Calculations on a Cd substitutional on Zn (site 6 of 6) in Zn3S2Se (P3m1, trigonal) (1 in 18) with HSE06@PBE yield a calculated largest energy gap near the Fermi level of 2.398 eV and a calculated E_gap (HOMO-LUMO) of 2.398 eV.
Calculations on perovskite BaSnO3 with revTPSS yield a calculated largest energy gap near the Fermi level of 0.938 eV and a calculated E_gap (HOMO-LUMO) of 0.938 eV. As measured, it has a band gap of 3.0 eV.
Calculations on B6P (R-3m) with WC yield a calculated largest energy gap near the Fermi level of 2.439 eV and a calculated E_gap (HOMO-LUMO) of 2.439 eV. In the lab, it shows a band gap of 3.3 eV (boron carbide type, 300 K, indirect, E perpendicular to c, optical absorption).
With r2SCAN, we obtain for Ge substituting for Al in zinc-blende AlP (F-43m) (1 in 16) (remark: doubtful: the moment doesn't fit the electron count, so bands are partly filled on this k-mesh) a calculated largest energy gap near the Fermi level of 1.883 eV and a calculated E_gap (HOMO-LUMO) of 0.000 eV. As measured, undoped AlP (zincblende, F-43m) has a band gap of 2.45 eV (298 K, indirect).
Calculations on CdGeO3 (R-3c, rhombohedral) with HSE06@PBE yield a calculated largest energy gap near the Fermi level of 2.740 eV and a calculated E_gap (HOMO-LUMO) of 2.740 eV.
Calculations on a Te substitutional on I in BaScO2I (C2/c, monoclinic) (1 in 6) with HSE03 yield a calculated largest energy gap near the Fermi level of 2.341 eV, a calculated E_gap (HOMO-LUMO) of 0.656 eV, a net spin magnetization integrated over the cell of 1 Bohr magnetons and a highest spin magnetic moment among all atomic sites of 0.618 Bohr magnetons.
Calculations on a neutral Se antisite on the Te site in Pb4S2SeTe (R3m, rhombohedral) (32-atom cell) with HSEsol yield a calculated largest energy gap near the Fermi level of 0.738 eV and a calculated E_gap (HOMO-LUMO) of 0.738 eV.
With PBE, we obtain for an O substitutional on N (next to 1 Ga and 3 In) in InGaN2 (P3m1, trigonal) (under +1% of biaxial strain in the (0001) plane (on the ordered crystal's own axes), 1 in 18) a calculated largest energy gap near the Fermi level of 0.275 eV and a calculated E_gap (HOMO-LUMO) of 0.000 eV. In the lab, In0.5Ga0.5N (alloy, wurtzite, P63mc) shows a band gap of 1.75 eV (film, 295 K, optical absorption).
Calculations on Ga4Se3S (Imm2) with PBE+D3(BJ) yield a calculated largest energy gap near the Fermi level of 0.973 eV and a calculated E_gap (HOMO-LUMO) of 0.973 eV.
Calculations on a S substitutional on Se in Na3AsSe3 (P213, cubic) (1 in 12) with PBE yield a calculated largest energy gap near the Fermi level of 2.027 eV and a calculated E_gap (HOMO-LUMO) of 2.027 eV.
With PBE0, we obtain for Y3Sc4N7 (R3m) a calculated largest energy gap near the Fermi level of 1.569 eV and a calculated E_gap (HOMO-LUMO) of 1.569 eV.
Calculations on SnSi3C4 (P-43m, cubic) with r2SCAN yield a calculated largest energy gap near the Fermi level of 2.049 eV and a calculated E_gap (HOMO-LUMO) of 2.049 eV.